Computed values

- K2TeCl4I2 (I4/m): r²SCAN ΔE_f -1.30 eV atom⁻¹
- W₂MoSi (P4₂/mmc): r²SCAN ΔE_f -0.15 eV atom⁻¹
- NiCu (Pmma): HSE06 ΔE_f 0.17 eV atom⁻¹
- WMoN (P2/m): PET-OMAD-S (machine-learned potential) ΔE_f -0.39 eV atom⁻¹
- TiSnTe₄ (P3m1): LDA ΔE_f -0.36 eV atom⁻¹
- CaPdAs₂O₆ (R3): WC ΔE_f -1.24 eV atom⁻¹
- K₂LiSb (F4̄3m): MACE-MPA-0 (machine-learned potential) ΔE_f -0.38 eV atom⁻¹
- HfZrN2 (P63/mmc): HSE06 (remark: doubtful: it includes the strain energy of another functional's geometry) ΔE_f -1.87 eV atom⁻¹
- In₅GaAs₃Sb₃ (P3m1): PET-MAD-S 1.6 (machine-learned potential) ΔE_f -0.27 eV atom⁻¹
- Mg₃CdO₄ (P6̄m2): LDA ΔE_f -2.46 eV atom⁻¹
- CaIn2TiO6 (R3): vdW-DF-cx (remark: doubtful: it includes the strain energy of another functional's geometry) ΔE_f -2.50 eV atom⁻¹
- KRb3Pd2O4 (Cm): r²SCAN+D3(BJ) (remark: doubtful: it includes the strain energy of another functional's geometry) ΔE_f -1.18 eV atom⁻¹
- ScInCl₄Br₂ (C2): r²SCAN (remark: doubtful: it includes the strain energy of another functional's geometry) ΔE_f -1.82 eV atom⁻¹
- Cu₂SnBr₆ (R3̄): vdW-DF2 ΔE_f -0.75 eV atom⁻¹
- CuPtSn₈ (C222): rSCAN (remark: doubtful: it includes the strain energy of another functional's geometry) ΔE_f -0.04 eV atom⁻¹
- perovskite LiNiH₃: PET-OMat-S (machine-learned potential) ΔE_f -0.28 eV atom⁻¹
- NiNbTe (P3m1): RPA@r²SCAN (remark: doubtful: it includes the strain energy of another functional's geometry) ΔE_f 0.08 eV atom⁻¹
- Sc₃Al₄Ge₂ (P6̄2m): HSE06 (remark: doubtful: it includes the strain energy of another functional's geometry) ΔE_f -0.57 eV atom⁻¹
- KTaO₃ (R3̄): HSE06 ΔE_f -2.73 eV atom⁻¹ [measured: KTaO3 (perovskite, Pm-3m): formation enthalpy = -1408 kJ/mol (powder, calorimetry)]
- CdBiS2Br (C2/m): r²SCAN ΔE_f -0.77 eV atom⁻¹
- YTiMoIr₂ (I4̄m2): HSE06 (remark: doubtful: it includes the strain energy of another functional's geometry) ΔE_f -0.68 eV atom⁻¹
- K₄SSe (P4/mmm): HSE06 (remark: doubtful: it includes the strain energy of another functional's geometry) ΔE_f -1.16 eV atom⁻¹
- InScB₂As₄ (I4̄2m): rVV10 (remark: doubtful: it includes the strain energy of another functional's geometry) ΔE_f 0.02 eV atom⁻¹
- MgLa2SiO6 (I4/m): HSE06 ΔE_f -3.33 eV atom⁻¹